WC gives LiSr2RuO6 (space group I4/m) a net magnetization of 0.0 μB per atom.
DFT (PBEsol) predicts that NpB2C (space group R-3m) has a net magnetization of 0.8 μB per atom.
Measurements on unstrained Ni0.5Pt0.5 (alloy, Fm-3m) find a saturation moment per atom of 0.22 μB (average moment per atom). vdW-DF2 predicts that NiPt (space group P2/m) (+3% uniaxial strain along [001]) has a net magnetization of 0.5 μB per atom.
DFT (r2SCAN) predicts that Co3Pt2Ni3 (space group R3m) has a net magnetization of 1.0 μB per atom.
DFT (PBEsol) predicts that MnCoNi2 (space group Pmmm) (under biaxial strain of +0.75% in the (001) plane) has a net magnetization of 0.0 μB per atom.
DFT (PBEsol) gives Mg2ZrCrN4 (space group P2/m) a net magnetization of 0.2 μB per atom.
DFT (r2SCAN) gives SrMnIn3 (space group Pm-3m) (+1% strain applied along the [001] axis) a net magnetization of 0.0 μB per atom.
HISS predicts that YMnFeGe2 (space group I-4m2) (under biaxial strain of +1.5% in the (001) plane) has a net magnetization of 1.2 μB per atom.
DFT (LDA) gives MnSe (manganese(II) selenide) (space group P6_3/mmc) (remark: not the ground state) a net magnetization of 1.5 μB per atom.
PBEsol+SOC predicts that CsDyO2 (space group R-3m) has a net magnetization of 1.2 μB per atom.
DFT (r2SCAN) gives FeNi2Se4 (space group C2/m) (spins parallel) (remark: doubtful: it relaxed to a cell whose proportions differ from the given one's by over 8%) a net magnetization of 0.3 μB per atom.
r2SCAN-L predicts that CsKUBr6 (space group F-43m) has a net magnetization of 0.2 μB per atom.
DFT (PBEsol) gives HfFeIr2 (space group P4/mmm) a net magnetization of 0.5 μB per atom.
DFT (PBEsol) predicts that Ru3RhCo6 (space group P3m1) (+1.5% strain applied along the [1-100] axis) (remark: doubtful) has a net magnetization of 0.8 μB per atom.
hybrid DFT (HSE06) gives CrGaB2O6 (space group R-3) (120° spiral magnetic order) a net magnetization of 0.0 μB per atom.
revTPSS predicts that La2Rh4FeP3 (space group P-4m2) has a net magnetization of 0.3 μB per atom.